First-principles data

[PBEsol] RbCdBr3 (P63/mmc): average volume per atom = 33 A^3/atom
[SCAN] spinel CdCr2O4 (Fd-3m), spins alternating (001) planes: magnetization M = 0.0 μ_B/atom
[optB88-vdW] PtSeTe (P3m1), 75% unlike-species pairs, P3m1 ordering (remark: doubtful: it includes the strain energy of another functional's geometry): total energy minus that of the P3̄m1 configuration in which 50% of pairs are unlike = -6.069 meV per atom
[PET-MAD-S 1.6 (machine-learned potential)] ScTlGe (scandium thallium germanide) (F4̄3m): formation enthalpy = 0.2 eV per atom
[r²SCAN] rock-salt LaSe (Fm-3m): bulk modulus K = 73 GPa; vs experiment: bulk modulus 74 GPa
[LDA] diamond-cubic Ge: Hill-averaged Poisson ratio = 0.197, empirically predicted hardness HV = 8.310 GPa, longitudinal acoustic velocity (polycrystalline average) = 5.143 km s⁻¹, polycrystalline transverse sound velocity = 3.158 km s⁻¹, θD from the mean sound velocity = 371.1 K; vs experiment: Poisson's ratio 0.207 (isotropic average of measured elastic constants), microindentation hardness 7.644 GPa, longitudinal speed of sound 5.5 km/s (single crystal), transverse speed of sound 3.1 km/s (293 K), Debye temperature 360 K (approximate value)
[SevenNet-0 (machine-learned potential)] ordered ZnGa₀.₅Al₁.₅O₄ (R3̄m): stiffness matrix element C44 = 70.27 GPa, Hill-averaged Poisson ratio = 0.302, longitudinal acoustic velocity (polycrystalline average) = 7.764 km s⁻¹, polycrystalline transverse sound velocity = 4.132 km s⁻¹, θD from the mean sound velocity = 637.6 K
[PBEsol] ordered Ba₀.₅Ca₀.₅TiO₃ (Pm), at 4 GPa: calculated lowest direct band-gap energy E_dir = 2.160 eV
[PBE+D3(BJ)] 1T-HfSe₂, biaxially strained by +1.5% in the (0001) plane: strain-induced change in total energy = 3.988 meV per atom, mean in-plane stress (negative in compression) = 1.997 GPa
[r2SCAN+SOC] Pb₂SnTiO₆ (lead tin titanium oxide) (Fm3̄m), biaxially strained by -2.25% in the (001) plane: calculated lowest direct band-gap energy E_dir = 2.628 eV
[MEAM (force field)] rock-salt TiN (Fm-3m), +0.75% uniaxial strain along [111] (remark: without LO-TO splitting): maximum zone-center phonon frequency (no LO-TO splitting) = 542 cm^-1
[PBEsol] GeHfO₄ (P2₁/m): CBM effective mass = 0.65 m₀
[PBEsol] Cs2PtI3F3 (Fmm2) (remark: without LO-TO splitting): maximum zone-center phonon frequency (no LO-TO splitting) = 529 cm^-1
[HSE06] cuprite Cu₂O: calculated band gap = 2.1 eV; vs experiment: band gap 2.1 eV (cuprite)
[MACE-MPA-0+D3(BJ) (machine-learned potential)] In3GaSb4 (Pm): lowest Γ-point phonon frequency excluding acoustic modes (imaginary reported as negative) = 32.16 cm^-1
[PBEsol] Mg₆WSO₁₂ (R3̄) (remark: doubtful): harmonic average of the effective mass of holes over crystal directions = 5.029 m₀
[PBE] cubic SrTiO₃ (Pm3̄m), starting from the Pm-3m structure: formation enthalpy = -3.1 eV per atom; vs experiment: formation enthalpy -398.9 kcal/mol
[r²SCAN] TiSnS₄ (titanium tin sulfide), two-dimensional (2D) nanosheet: EA = 6.4 eV
[PW91] Ge2Si (I4/mmm) (remark: doubtful: it includes the strain energy of another functional's geometry): ΔE relative to Imm2 = 439.9 meV per atom
[PBEsol] Cs₂YAsSe (P6̄m2) (remark: without LO-TO splitting): maximum zone-center phonon frequency (no LO-TO splitting) = 223 cm^-1
[PET-OMAD-S (machine-learned potential)] SnS (tin sulfide), two-dimensional (2D) nanosheet: average two-dimensional elastic modulus E2D = 27.90 N/m
[PBEsol] SnSi₁₁ (tin silicide) (P4̄m2), biaxially strained by +1% in the (001) plane: lowest Γ-point phonon frequency excluding acoustic modes (imaginary reported as negative) = 63.29 cm^-1
[r²SCAN] L10 FeNi (P4/mmm): stiffness matrix element C12 = 69.73 GPa, stiffness matrix element C13 = 151.5 GPa, stiffness matrix element C33 = 295.3 GPa, stiffness matrix element C44 = 113.5 GPa, highest spin magnetic moment among all atomic sites = 2.911 μB, Hill-averaged Poisson ratio = 0.320; vs experiment: FeNi (alloy, Fm-3m): ordered moment 2.6 μB (for Fe, neutron diffuse scattering)
[rev-vdW-DF2] Sc₂Ge₂Te₅ (P3̄m1), biaxially strained by -0.75% in the (0001) plane: strain along the (0001) plane normal = 0.510 %